We ran PBE on ditantalum pentoxide (Ta2O5) [I4/mmm] and found that its theoretical band gap is 1.66 eV. Experiment gives Ta2O5 (phase not stated) a band gap of 4.0 eV (n-type).
We ran PBE on CoPtSSe [P-6m2] (remark: not the ground state) and found that its volume is 16.0 Å³ per atom.
We ran LAK on Al5InP6 [Cm] and found that its hole mass (harmonic mean over directions) is 0.400 m_e.
We ran PBEsol on Co2RhAl [Immm] and found that its volume is 11.9 Å³ per atom.
We ran PET-MAD-S 1.6 (machine-learned potential) on wurtzite AlN [P63mc] (-0.8% biaxial strain in the (10-10) plane) and found that its volume is 10.3 Å³ per atom. Experimentally, unstrained AlN (P63mc) has a volume of 10.43 Å³/atom (diffraction).
When ZrTiC2 [C2/m] is calculated with LDA, the theoretical band gap is 0.00 eV.
When L12 Pt3Sn [Pm-3m] is calculated with PBE (remark: without LO-TO splitting), the top optical phonon is 165 cm⁻¹.
When tungsten(VI) sulfide (WS3) [Pm-3m] is calculated with optB88-vdW (remark: without LO-TO splitting), the top optical phonon is 354 cm⁻¹.
When a nanosheet of molybdenum(IV) telluride (MoTe2) (biaxially strained in plane by +1.2%) is calculated with Stillinger-Weber (force field), the lowest optical phonon at the zone centre (negative if imaginary) is 116.9 cm⁻¹.
We ran PBE on CuLiO6Ru2 [R32] and found that its density is 6.020 g/cm³, its mean distance to the nearest neighbour is 1.915 Å, its lattice constant a is 5.133 Å, its lattice constant c is 13.37 Å and its mean distance from the Ru site to its 6 nearest neighbours is 1.968 Å.
When MoS2Se2V [P-6m2] (3 GPa) is calculated with LDA, the net moment is 0.00 μB per atom.
When cubic tricesium antimonide (biaxially strained by +2.4% in the (110) plane, cell otherwise fixed) is calculated with PBE, the energy relative to the unstrained cell is 3.785 meV/atom and the mean in-plane stress, positive in tension is 0.486 GPa.
When SiGe3O8 [Immm] is calculated with HSE06@PBE, the theoretical band gap is 4.18 eV.
When NbTe4V [P-6m2] (4 GPa) is calculated with rev-vdW-DF2, the net moment is 0.12 μB per atom.
We ran PBEsol on LaSi6 [P4/nbm] and found that its density is 4.140 g/cm³, its mean distance to the nearest neighbour is 2.569 Å, its lattice constant a is 5.655 Å, its lattice constant c is 7.712 Å and its mean distance from the Si site to its first shell of neighbours is 2.546 Å.
When CuSe6Sr2W [Fm-3m] is calculated with RPBE, the theoretical band gap is 0.00 eV.